Simulation summary

## CsRbPdH<sub>4</sub> (space group P-4n2, no. 118)
mBEEF results
E<sub>f</sub>: -0.38 eV atom⁻¹

## V<sub>4</sub>W<sub>3</sub>Cr (110) (space group P4/mmm, no. 123), 4.3 Å film
HISS results
calculated band-gap energy: 0.00 eV

## Ta<sub>2</sub>WN<sub>3</sub> (space group P31m, no. 157)
r2SCAN results
remark: doubtful: the cell's symmetry or starting geometry may have kept it from a lower structure
mean density of states in a window of roughly ±0.4 eV centred on E<sub>F</sub>: 0.491 states/eV per atom

## Ca<sub>2</sub>MgRh<sub>4</sub>As<sub>3</sub> (space group P-4m2, no. 115)
HSEsol results
mean density of states in a window of roughly ±0.4 eV centred on E<sub>F</sub>: 0.396 states/eV per atom

## Sr<sub>2</sub>CaP<sub>2</sub>O<sub>8</sub> (space group R-3m, no. 166)
LDA results
V/N: 11.7 Å3/atom

## beta-ZnP2 (space group P21/c), B substituting for Zn (site 1 of 2), 1 in 8
mTASK results
remark: doubtful: the k-mesh, or the interpolation on it, may be too coarse
net spin magnetisation per cell: 0.333 μB
largest local magnetic moment (spin contribution): 0.037 μB

## Fe2Co2Ge, (0001) film, about 12 Å thick (on the ordered crystal's own axes), with Mn for the outermost Fe
r2SCAN results
workfunction: 3.89 eV

## SrPuO4 (space group R-3m), (11-20) surface, 7.8 Å film
PBEsol results
net magnetic moment μ: 0.33 μ_B/atom

## SrYAuSe<sub>3</sub> (space group P2<sub>1</sub>/m, no. 11)
r2SCAN+D3(BJ) results
E<sub>f</sub>: -1.72 eV atom⁻¹

## Cs<sub>2</sub>PbCd<sub>2</sub>Se<sub>4</sub> (space group C2/m, no. 12)
r2SCAN results
electron effective mass m*: 0.43 m_e

## NbMoCu<sub>2</sub>Al<sub>8</sub> (space group P312, no. 149), neutral Mo<sub>Cu</sub> defect (next to 9 Al and 3 Mo), 36-atom cell, from the pure elements
PET-MAD-S 1.6 (machine-learned potential) results
E<sub>f</sub>: -1.00 eV

## Na<sub>4</sub>LiI<sub>5</sub> (001) (space group Immm, no. 71), 11.2 Å film
WC results
E<sub>vac</sub> − E<sub>VBM</sub>: 5.44 eV

## Cu<sub>2</sub>Sb<sub>3</sub> (10-11) (space group R-3c, no. 167), 14.0 Å film
PBEsol results
surface energy γ: 0.66 J m⁻²

## La<sub>3</sub>Pt<sub>2</sub>NiIn<sub>3</sub> (10-10) (space group P-62m, no. 189), 13.1 Å film
HISS results
calculated band-gap energy: 0.00 eV

## Sc<sub>4</sub>IrCoNi<sub>2</sub> (space group R-3m, no. 166)
r2SCAN results
lattice parameter a: 4.462 Å
c-axis lattice parameter: 21.85 Å
calculated density: 7.250 g/cm^3
mean nearest-neighbor separation: 2.696 Å
shortest interatomic contact: 2.689 Å

## Hf2Pt2InSb (space group Fdd2)
r2SCAN results
lattice parameter a: 8.969 Å
b-axis lattice constant: 8.969 Å
c-axis lattice parameter: 12.73 Å

## V2W5, (001) film, about 14 Å thick ({310} on the underlying cubic axes), with Cr for the outermost W
r2SCAN results
remark: doubtful
net magnetic moment μ: 0.23 μ_B/atom

## AgSe<sub>2</sub>NbO<sub>7</sub> (space group Cmcm, no. 63), Sb<sub>Se</sub> defect, 1 in 8
r2SCAN+rVV10 results
calculated largest gap near E<sub>F</sub>: 1.548 eV
calculated highest occupied to lowest unoccupied eigenvalue gap: 0.263 eV
measured: undoped AgSe2NbO7 (Cmcm): band gap = 3.12 eV (powder, 295 K, diffuse reflectance)

## Y<sub>2</sub>Pt<sub>2</sub>In<sub>3</sub> (space group C2/m, no. 12)
PBEsol results
mean density of states in a window of roughly ±0.2 eV centred on E<sub>F</sub>: 0.690 states/eV per atom

## YZrN<sub>2</sub> (110) (space group P4/mmm, no. 123), 7.0 Å film
PBEsol results
mean density of states in a window of roughly ±0.2 eV centred on E<sub>F</sub>: 0.166 states/eV per atom

## Mg<sub>2</sub>AuIn (space group P4/mmm, no. 123), Pb<sub>In</sub> defect, 1 in 8
HSE06 results
remark: doubtful: it includes the strain energy of another functional's geometry
energy of substitution: 0.19 eV

## TaSn<sub>4</sub>S<sub>5</sub>Se<sub>5</sub> (space group Cm, no. 8), freestanding sheet, 1 layer
rVV10 results
calculated band-gap energy: 0.00 eV

## alpha-Zn<sub>2</sub>SiO<sub>4</sub>
MACE-MPA-0 (machine-learned potential) results
V/N: 13.0 Å3/atom
measured: volume = 12.46 Å³/atom (diffraction)

## tetragonal YC<sub>2</sub> (001) (space group I4/mmm, no. 139), 12.3 Å film
HSE06 results
mean density of states in a window of roughly ±0.2 eV centred on E<sub>F</sub>: 0.246 states/eV per atom